First-principles data

Q: What does PET-MAD-S 1.6 (machine-learned potential) give for Al6As5Sb (P3m1)?
A: The cell volume per atom is 24.0 Å³ per atom.

Task: estimate the SevenNet-l3i5 (machine-learned potential) result for SnGe2Si2 (R3m) (remark: without LO-TO splitting).
Answer: highest optical phonon frequency at Γ 356 cm⁻¹

Q: What does PET-OMat-S (machine-learned potential) give for Sc2HfN3 (P-3m1)?
A: The elastic stiffness c44 is 159.6 GPa, the νH is 0.199, the isotropic aggregate VP is 7.609 km s⁻¹, the isotropic aggregate VS is 4.665 km s⁻¹ and the ΘD (elastic) is 678.1 K.

Task: estimate the PET-MAD-S 1.6 (machine-learned potential) result for Ca3Ag2Ga (Cmmm).
Answer: K0 43 GPa

Task: estimate the SCAN+rVV10 result for GaAl2N3 (Imm2).
Answer: formation energy per atom -1.37 eV/atom

Q: What does DFT (PBEsol) give for C40 chromium disilicide (remark: without LO-TO splitting)?
A: The highest optical phonon frequency at Γ is 483 cm⁻¹.
When it is measured, the highest zone-centre phonon is 456 cm⁻¹ (the highest Raman-active mode, at 295 K, by Raman spectroscopy, on a single crystal).

Task: estimate the vdW-DF-cx result for La2Ag6AlGa3 (P-6m2).
Answer: cell volume per atom 20.3 Å³ per atom

Task: estimate the PBEsol+SOC result for FeNi2Ag (R-3m).
Answer: total magnetic moment per atom 0.97 μB per atom

Q: What does PET-OMAD-S (machine-learned potential) give for Ca3NF3 (Pm-3m)?
A: The cell volume per atom is 15.3 Å³ per atom.

Q: What does DD-r2SCANH give for GaHBr (C2/m)?
A: The theoretical band gap Eg is 3.67 eV.

Q: What does hybrid DFT (HSE06) give for wurtzite cadmium sulphide (P63mc) (-1.5% uniaxial strain along [1-100])?
A: The length of lattice vector a is 4.130 angstrom, the c-axis length is 6.797 angstrom, the density ρ is 4.726 g/cc, the mean nearest-neighbour (NN) spacing is 2.541 angstrom, the shortest S–neighbor distance in the first coordination shell is 2.541 angstrom and the first-shell S bond distance (max.) is 2.551 angstrom.
When unstrained CdS (greenockite, P63mc) is measured, the density is 4.9 g/cm³ (298 K, specific gravity). When unstrained CdS (wurtzite, P63mc) is measured, a = 4.13, c = 6.69 Å.

Q: What does DFT (r2SCAN) give for Hf3InB (Pm-3m)?
A: The electron mean free path λ (300 K) is 4.164 nm.

Task: estimate the DFT (r2SCAN) result for SrAuO2 (P4/mmm) (remark: without LO-TO splitting).
Answer: highest optical phonon frequency at Γ 549 cm⁻¹

Q: What does hybrid DFT (HSE06) give for Lu2SiO5 (C2/c)?
A: The minimum optical phonon frequency ω_min at the Γ point (imaginary modes negative) is 81.59 cm⁻¹.

Q: What does DFT (PBEsol) give for Cd2Zn3SSe4 (R3m)?
A: The elastic stiffness c13 is 40.17 GPa, the elastic stiffness c33 is 108.8 GPa, the elastic stiffness c44 is 19.29 GPa, the νH is 0.335, the isotropic aggregate VP is 4.120 km s⁻¹ and the isotropic aggregate VS is 2.052 km s⁻¹.

Q: What does evGW@r2SCAN give for SiH3Br (Cmc21) (at 3 GPa)?
A: The theoretical Eg (direct) is 7.946 eV.

Task: estimate the rSCAN result for MgLaNi2Zn2 (P-3m1).
Answer: electronic density of states near the Fermi level (within about 0.2 eV) 0.456 states/eV per atom

Task: estimate the DFT (PBEsol) result for K2GaF5 (P4/mmm).
Answer: static dielectric constant ε0 7.6

Q: What does optB86b-vdW give for Cd2Mg5S7 (R3m)?
A: The theoretical band gap Eg is 2.21 eV.

Q: What does WC give for Mg2ScSn (P4/mmm) (+2.4% biaxial strain in the (001) plane)?
A: The electronic density of states near the Fermi level (within about 0.2 eV) is 0.399 states/eV per atom, the Fermi-surface average of vF is 6.138 10⁵ m/s, the strain-induced change in total energy is 10.51 meV per atom and the average in-plane stress (σxx + σyy)/2 (tensile > 0) is 3.103 GPa.

Task: estimate the hybrid DFT (HSE06) result for Ga6P3As2Sb (P3m1).
Answer: theoretical Eg (direct) 0.308 eV and reciprocal of the direction-averaged inverse hole effective mass 0.211 m0

Task: estimate the DFT (PBEsol) result for Ag2InAlSe4 (I-4) (remark: without LO-TO splitting).
Answer: highest optical phonon frequency at Γ 340 cm⁻¹

Q: What does DFT (r2SCAN) give for La2Ni2Al (Immm) (remark: without LO-TO splitting)?
A: The highest optical phonon frequency at Γ is 270 cm⁻¹.

Task: estimate the MN12-SX result for Mg2CdZnTe4 (Pmm2) (+2.25% shear strain between [010] and [100]).
Answer: theoretical Eg (direct) 2.333 eV

Task: estimate the r2SCAN+SOC result for In2AlAsSb2 (P3m1) (+2% biaxial strain in the (0001) plane).
Answer: cell volume per atom 31.8 Å³ per atom

Q: What does MS2 give for HfTiCu (I4mm)?
A: The electronic density of states near the Fermi level (within about 0.2 eV) is 0.550 states/eV per atom and the Fermi-surface average of vF is 3.272 10⁵ m/s.

Task: estimate the optB88-vdW result for Sr4As2HBr (R-3m) (remark: doubtful: it includes the strain energy of another functional's geometry).
Answer: formation energy per atom -1.37 eV/atom

Q: What does PET-MAD-S 1.6 (machine-learned potential) give for SnGe2Si6C (Cm)?
A: The G_VRH is 57.42 GPa, the Young's modulus (Voigt–Reuss–Hill average) is 141.8 GPa, the highest Γ-point phonon frequency of the simulation cell is 623.4 cm⁻¹, the E_mix (ref. Ge3Si6C and Sn3Si6C, both Cm) is -35.33 meV per atom, the νH is 0.235 and the Vickers hardness predicted by an empirical model is 8.670 GPa.

Q: What does DFT (PBEsol) give for ZrMo3B4 (Pmm2) (remark: without LO-TO splitting)?
A: The highest optical phonon frequency at Γ is 736 cm⁻¹.

Task: estimate the rMS-RPBEl result for CoCN2 (cobalt carbodiimide) (P63/mmc) (-3% biaxial strain in the (0001) plane, other dimensions held).
Answer: theoretical band gap Eg 0.00 eV

Task: estimate the rVV10 result for Pt2S3Te (P3m1) (+1.5% biaxial strain in the (0001) plane).
Answer: cell volume per atom 20.8 Å³ per atom

Q: What does DFT (PBEsol) give for epsilon1-copper germanide (Pmmn) (+1.5% biaxial strain in the (001) plane)?
A: The minimum optical phonon frequency ω_min at the Γ point (imaginary modes negative) is 101.8 cm⁻¹.